{"compound": "Cr5Rh", "space_group": "P4/mmm", "method": "DFT (r2SCAN)", "volume [Å³ per atom]": 13}
{"compound": "Eu1 Hg6 Na1", "space_group": "P-6m2", "method": "DFT (r2SCAN)", "volume [Å³ per atom]": 25}
{"compound": "Ba4 N4 Ti1", "space_group": "P-1", "method": "DFT (r2SCAN)", "volume [Å³ per atom]": 22}
{"compound": "B1 Ni2 Pt1", "space_group": "Pnma", "method": "DFT (r2SCAN)", "volume [Å³ per atom]": 10}
{"compound": "Ge2 Mg1 Y2", "space_group": "Cmmm", "method": "DFT (r2SCAN)", "volume [Å³ per atom]": 23}
{"compound": "dinickel nitride (Ni2N)", "space_group": "Pnnm", "method": "DFT (r2SCAN)", "volume [Å³ per atom]": 9}
{"compound": "LaCuS3", "space_group": "P21", "method": "DFT (r2SCAN)", "volume [Å³ per atom]": 21}
{"compound": "CeRhSi2", "space_group": "Cmcm", "method": "DFT (r2SCAN)", "volume [Å³ per atom]": 19}
{"compound": "Na1 Pm3 Se4", "space_group": "Pm-3m", "method": "r2SCAN+rVV10", "volume [Å³ per atom]": 26}
{"compound": "Cu2 O7 P1 V1", "space_group": "Cm", "method": "r2SCAN+U+rVV10", "volume [Å³ per atom]": 11}
{"compound": "Sr5Ge2N6", "space_group": "P212121", "method": "DFT (r2SCAN)", "volume [Å³ per atom]": 17}
{"compound": "Ag16 O32 Sb1 Si7 Zn8", "space_group": "P1", "method": "r2SCANh", "volume [Å³ per atom]": 13}
{"compound": "tetrasulphur dinitride (S4N2)", "space_group": "P4_2nm", "method": "r2SCAN+rVV10", "volume [Å³ per atom]": 19}
{"compound": "La1 Sn2", "space_group": "Cmmm", "method": "r2SCAN+rVV10", "volume [Å³ per atom]": 29}
{"compound": "Ga8 Os1 Pd16 Zr7", "space_group": "Fm-3m", "method": "DFT (r2SCAN)", "volume [Å³ per atom]": 16}
{"compound": "Bi1 Cs1 K1 Sn1", "space_group": "Pbcm", "method": "r2SCAN+rVV10", "volume [Å³ per atom]": 41}
{"compound": "Al2 Np1 Pd5", "space_group": "I4/mmm", "method": "DFT (r2SCAN)", "volume [Å³ per atom]": 16}
{"compound": "As1 Rh1 S1", "space_group": "P2_13", "method": "DFT (r2SCAN)", "volume [Å³ per atom]": 16}
{"compound": "Ti11Se4", "space_group": "C2/m", "method": "DFT (r2SCAN)", "volume [Å³ per atom]": 17}
{"compound": "In1 Mg8 O32 Sc15", "space_group": "R-3m", "method": "r2SCAN0", "volume [Å³ per atom]": 12}
{"compound": "MgAl2Te4", "space_group": "I-4", "method": "DFT (r2SCAN)", "volume [Å³ per atom]": 33}
{"compound": "HfNb2C3", "space_group": "P-3m1", "method": "r2SCAN+rVV10", "volume [Å³ per atom]": 12}
{"compound": "B2 Ga2 O7 Sr1", "space_group": "R-3c", "lab value": "B2 Ga2 O7 Sr1 (Cmcm): volume 11.67 Å³/atom (diffraction)", "method": "r2SCAN+rVV10", "volume [Å³ per atom]": 15}
{"compound": "Cu1 Sn3 Ti5", "space_group": "P6_3/mcm", "method": "DFT-PBEsol", "volume [Å³ per atom]": 17}